Simulation summary

We ran r2SCAN+U on Mg7FeSi4O16 in P-1 (remark: the magnetic order is undecided) and found that its maximum local moment m_max is 3.48 Bohr magnetons, its J_s is 0.16 T and its lowest energy among non-FM spin configurations, referenced to FM is -1 meV per magnetic atom. We ran r2SCAN on NaCrTiO4 in Pmmn and found that its maximum local moment m_max is 2.36 Bohr magnetons, its J_s is 0.00 T and its lowest energy among non-FM spin configurations, referenced to FM is -15 meV per magnetic atom. We ran r2SCAN on CeYN2 in R-3m (remark: the magnetic order is undecided) and found that its maximum local moment m_max is 0.55 Bohr magnetons, its J_s is 0.00 T, its magnitude of the spin polarisation P at the Fermi energy is 0.00 % and its lowest energy among non-FM spin configurations, referenced to FM is -3 meV per magnetic atom. When YZr2N in P-3m1 is calculated with r2SCAN, the maximum local moment m_max is 0.10 Bohr magnetons, the J_s is 0.00 T, the magnitude of the spin polarisation P at the Fermi energy is 0.00 % and the lowest energy among non-FM spin configurations, referenced to FM is -52 meV per magnetic atom. Experiment gives GdTaO4 (C2/c) a saturation moment per atom of 1.147 μB (powder, saturating magnetisation at 2 K and 9 T). We ran r2SCAN on M-type gadolinium tantalate in C2/c and found that its maximum local moment m_max is 6.88 Bohr magnetons, its J_s is 0.00 T and its lowest energy among non-FM spin configurations, referenced to FM is -1 meV per magnetic atom. We ran r2SCAN+U on YWO4 in Cmmm and found that its maximum local moment m_max is 0.44 Bohr magnetons, its J_s is 0.00 T and its lowest energy among non-FM spin configurations, referenced to FM is -1 meV per magnetic atom. When ReMn3Co8Ge4 in Pm-3m is calculated with r2SCAN, the maximum local moment m_max is 3.35 Bohr magnetons, the J_s is 1.23 T, the magnitude of the spin polarisation P at the Fermi energy is 100 % and the lowest energy among non-FM spin configurations, referenced to FM is 112 meV per magnetic atom. We ran r2SCAN+U on Ba7CuFe8As16O44 in P1 (remark: the magnetic order is undecided) and found that its maximum local moment m_max is 3.73 Bohr magnetons, its J_s is 0.01 T and its lowest energy among non-FM spin configurations, referenced to FM is -155 meV per magnetic atom. When Ni4Cu20Be22PbSn in P4mm is calculated with r2SCAN (remark: the magnetic order is undecided), the maximum local moment m_max is 0.15 Bohr magnetons, the J_s is 0.01 T, the magnitude of the spin polarisation P at the Fermi energy is 4 % and the lowest energy among non-FM spin configurations, referenced to FM is -1 meV per magnetic atom. We ran r2SCAN+U on Bi14Mg3Ni5As2O48 in P2 (remark: the magnetic order is undecided) and found that its maximum local moment m_max is 1.68 Bohr magnetons, its J_s is 0.03 T and its lowest energy among non-FM spin configurations, referenced to FM is -9 meV per magnetic atom. When Zn30SiTe29 in P1 is calculated with r2SCAN (remark: the magnetic order is undecided), the maximum local moment m_max is 0.19 Bohr magnetons and the magnitude of the spin polarisation P at the Fermi energy is 23 %. When Sr4La2Bi2Mg3NiTa4O24 in P-1 is calculated with r2SCAN (remark: the magnetic order is undecided), the maximum local moment m_max is 1.66 Bohr magnetons, the J_s is 0.05 T and the lowest energy among non-FM spin configurations, referenced to FM is -0.2 meV per magnetic atom.